{"formula": "Mg₅CdO₆", "sg": "P2/m, #10", "case": "using the Mg₅ZnO₆ cell parameters", "xc": "DFT-PBE", "calculated energy gap [eV]": 3.08}
{"formula": "GaAl3O6", "sg": "Pm", "case": "+1.6% biaxial strain in the (001) plane", "xc": "HSE06@PBE", "calculated direct gap Eg,dir [eV]": 4.850, "expt.": "GaAl3O6 (alloy, R-3c): band gap 7.88 eV (film, XPS energy-loss onset)"}
{"formula": "Ru2Co", "sg": "P-62m", "case": "on the lattice of Ru2Pt", "xc": "DFT-PBE", "net magnetization [μ_B/atom]": 0.46}
{"formula": "Cr₃MoN₂", "sg": "Imm2, #44", "case": "using the Ti₃MoN₂ cell parameters", "xc": "DFT-r2SCAN", "remark": "doubtful", "DOS near EF (about ±0.2 eV) [states/eV per atom]": 0.801}
{"formula": "double perovskite LiSr₂ReO₆", "sg": "Fm3̄m, #225", "xc": "DFT-PBE", "calculated energy gap [eV]": 1.82}
{"formula": "In₃PSb₂", "sg": "I4/mmm, #139", "case": "[001] axis strained uniaxially by +1.6%", "xc": "DFT-PBE", "average strain perpendicular to the loading direction [%]": -0.426}
{"formula": "Sn₂CSi₅", "sg": "Cmm2, #35", "case": "at 4 GPa", "xc": "PBE+D3", "calculated energy gap [eV]": 0.00}
{"formula": "α-quartz germanium(IV) oxide", "sg": "P3₂21, #154", "case": "+2.4% (0001) biaxial strain, out-of-plane dimension fixed", "xc": "DFT-PBE", "remark": "without LO-TO splitting", "top zone-centre optical mode [1/cm]": 885, "expt.": "unstrained GeO2 (P3121): highest zone-centre phonon 960 cm⁻¹ (Raman)"}
{"formula": "Pb₂TiSnO₆", "sg": "P4/mmm, #123", "xc": "PBE0", "calculated energy gap [eV]": 3.78}
{"formula": "alpha-gallium sesquioxide", "case": "at 2 GPa", "xc": "PBE0@PBE", "calculated direct gap Eg,dir [eV]": 5.433, "expt.": "Ga2O3 (α (corundum), R-3c) at ambient pressure: smallest direct gap 5.3 eV"}
{"formula": "Cu2ZnGeSe4", "sg": "I-4", "case": "-3% uniaxial strain along [110]", "xc": "DFT-PBEsol", "cell length c [Å]": 11.28, "ρ_calc [g/cc]": 5.678, "average nearest-neighbour interatomic distance [Å]": 2.382, "minimum distance from Zn to its nearest neighbors [Å]": 2.427, "longest Zn–neighbour distance in the first coordination sphere [Å]": 2.435, "average strain perpendicular to the loading direction [%]": 0.935, "expt.": "unstrained Cu2ZnGeSe4 (tetragonal stannite, I-42m): density 5.5 g/cm³ (observed); unstrained Cu2ZnGeSe4 (I-4): a = 5.607, c = 11.04 Å (powder XRD)"}
{"formula": "ZrO2", "sg": "P42/nmc", "case": "-1% biaxial strain in the (110) plane", "xc": "GW (G₀W₀@PBE)", "calculated direct gap Eg,dir [eV]": 5.558, "expt.": "ZrO2 (tetragonal, P42/nmc): smallest direct gap 5.87 eV (film, nanostructure, 5 nm layers in Al2O3 nanolaminate, Al2O3 absorption subtracted, optical transmission and reflection)"}
{"formula": "ordered InTe₀.₅S₀.₅", "sg": "Fmmm, #69", "case": "(100) in-plane biaxial strain of +1%", "xc": "DFT-PBE", "volume per atom [Å3/atom]": 31.4}
{"formula": "ScBN₂", "sg": "P3m1, #156", "xc": "DFT-PBE", "ΔHf [eV atom⁻¹]": -0.69}
{"formula": "Ba₂PbSn₃O₉", "sg": "P4/mmm, #123", "case": "[100] axis strained uniaxially by +1%", "xc": "DFT-PBEsol", "remark": "doubtful", "hole eff. mass (directional harmonic avg.) [m0]": 1.192}
{"formula": "CdI2-type hafnium(IV) sulfide", "xc": "rev-vdW-DF2", "shear modulus (VRH average) [GPa]": 28.48, "modulus of elasticity (Hill average) [GPa]": 69.36, "elastic stiffness c11 [GPa]": 148.5, "elastic stiffness c12 [GPa]": 27.78, "elastic stiffness c13 [GPa]": 10.08}
{"formula": "SnGa₄Te₇", "sg": "P3̄m1, #164", "case": "using the GeGa₄Te₇ cell parameters", "xc": "PBE+D3(BJ)", "DOS near EF (about ±0.4 eV) [states/eV per atom]": 0.427}
{"formula": "Pb2SnSeTe2", "sg": "Cm", "case": "-2.25% biaxial strain in the (100) plane", "xc": "MACE-MPA-0 (machine-learned potential)", "ΔE vs. the undeformed cell [meV atom⁻¹]": 5.120, "direction-averaged in-plane stress σip (positive for tension) [GPa]": -1.113}
{"formula": "Mn₂PI", "sg": "Cm, #8", "xc": "DFT-r2SCAN", "largest atomic spin magnetic moment [μB]": 4.078}
{"formula": "Y₂InN₃", "sg": "P3̄m1, #164", "case": "at 15 GPa", "xc": "DFT-PBEsol", "calculated energy gap [eV]": 1.18}
{"formula": "CrMn₂GaN", "sg": "P4/mmm, #123", "case": "(001) in-plane biaxial strain of -3%", "xc": "DFT (LDA)", "net magnetization [μ_B/atom]": 0.35}
{"formula": "ordered Ga₀.₇₅Al₀.₂₅As", "sg": "P3m1, #156", "case": "uniaxial ε_[0001] = +1.5%, ε⊥ = 0", "xc": "GW (G₀W₀@PBE)", "calculated direct gap Eg,dir [eV]": 1.232, "expt.": "Ga0.75Al0.25As (alloy, F-43m): band gap 1.81 eV (film, 300 K, direct, reflectivity)"}
{"formula": "CsNiCl3-type cesium cadmium tribromide", "case": "[0001] axis strained uniaxially by +1%", "xc": "DFT-PBEsol", "softest optical mode frequency at q = 0 (negative if unstable) [1/cm]": 18.72, "average high-frequency dielectric constant": 3.549, "static refractive index n(0) averaged over directions": 1.884, "birefringence n∥ − n⊥ relative to the optic axis": 0.047, "expt.": "unstrained CsCdBr3 (hexagonal, P63/mmc): refractive index 1.76 (at 1000 nm)"}
{"formula": "PbCdSe₂", "sg": "P3m1, #156", "xc": "PET-OMAD-S (machine-learned potential)", "volume per atom [Å3/atom]": 32.9}